Formula	Symmetry	Case	experiment	Method	Volume [Å³ per atom]
alpha-tin	-	(001) plane strained biaxially by -1%	unstrained Sn (Fd-3m): volume = 34.19 Å³/atom (diffraction)	PBE+D3(BJ)	35.5
NiCuAl2	P4/mmm	-	-	PBEsol	12.2